- orthorhombic Ag₂GeS₃ (#44), (100) facet, t_film = 5.7 Å: DFT-r2SCAN theoretical lowest direct band-gap energy E_dir 1.270 eV; vs measured: bulk Ag2GeS3 (Cmc21): smallest direct gap 2.13 eV (powder, UV-vis diffuse reflectance)
- Be4CdTe5 (I-4m2), (100) surface, 6.1 Å film: DFT-HSE06 theoretical lowest direct band-gap energy E_dir 2.265 eV
- monoclinic PbCs₂Br₄ (#12), (100) facet, t_film = 12.5 Å: HISS+SOC theoretical lowest direct band-gap energy E_dir 3.852 eV
- layered RhLiO₂ (#166): N12-SX theoretical lowest direct band-gap energy E_dir 3.602 eV
- monoclinic MoSrO₄ (#14), (001) facet, t_film = 7.0 Å: HISS theoretical lowest direct band-gap energy E_dir 6.353 eV
- monoclinic Ge₂Si₅C (#8): DFT-HSE06 (remark: doubtful) theoretical lowest direct band-gap energy E_dir 0.479 eV
- orthorhombic BaBF₅ (#31), (100) facet, t_film = 12.4 Å: r2SCAN-L theoretical lowest direct band-gap energy E_dir 7.081 eV
- monoclinic BeP₂ (#14): TASK theoretical lowest direct band-gap energy E_dir 1.506 eV
- Cd5S2Te3 (Imm2), (100) surface, 4.4 Å film: HISS theoretical lowest direct band-gap energy E_dir 3.215 eV
- Rb₂Cs₃I₅, (100) thin film, ~8 Å slab cut parallel to {211} of the cubic parent structure, with K occupying the outermost Cs sites: DFT-HSE06 theoretical lowest direct band-gap energy E_dir 3.672 eV
- BaZnGe, (11-20) film, about 9 Å thick: r2SCAN-L theoretical lowest direct band-gap energy E_dir 0.158 eV
- monoclinic SnZr₂Hf₂S₁₀ (#12), free-standing 2D crystal, 1-layer-thick film: HSE06+D3(BJ) theoretical lowest direct band-gap energy E_dir 2.261 eV, directionally averaged hole effective mass (harmonic mean) 0.388 mₑ
- ilmenite-type SnTiO3 (R-3), sheet, 1 layer: DFT-HSE06 theoretical lowest direct band-gap energy E_dir 3.656 eV
- HfSn2Se6 (R-3), sheet, 1 layer: HSE06+D3 theoretical lowest direct band-gap energy E_dir 1.449 eV
- tetragonal AgNa₂Cl₃ (#139), (100) facet, t_film = 7.8 Å: DFT-HSE06 theoretical lowest direct band-gap energy E_dir 3.861 eV
- Hf3Zr2S4Se6 (Cm), sheet, 1 layer: r2SCAN+D3(BJ)+SOC theoretical lowest direct band-gap energy E_dir 0.910 eV
- Bi2S2Te (R-3m), sheet, 1 layer: optB86b-vdW theoretical lowest direct band-gap energy E_dir 1.302 eV
- Ag2HgGeSe4 (I-42m), (100) surface, 14.7 Å film: DFT-HSE06 theoretical lowest direct band-gap energy E_dir 1.211 eV
- monoclinic Pt₂S₃Se (#8), free-standing 2D crystal, layer count 2: WC theoretical lowest direct band-gap energy E_dir 1.182 eV
- BaSrTe2 (R3m), (11-20) surface, 4.7 Å film: HISS theoretical lowest direct band-gap energy E_dir 2.757 eV
- tetragonal InTl₄Br₅ (#87): GW (G0W0@r2SCAN) theoretical lowest direct band-gap energy E_dir 3.166 eV
- monoclinic Bi₅SbS₄Te₅ (#8), free-standing 2D crystal, layer count 2: HSE06+D3(BJ) theoretical lowest direct band-gap energy E_dir 1.388 eV
- monoclinic GaIn₇Se₅S₃ (#6): r2SCAN+rVV10 theoretical lowest direct band-gap energy E_dir 0.994 eV
- orthorhombic Zn₂Hg₃Te₅ (#44): DFT-r2SCAN theoretical lowest direct band-gap energy E_dir 0.246 eV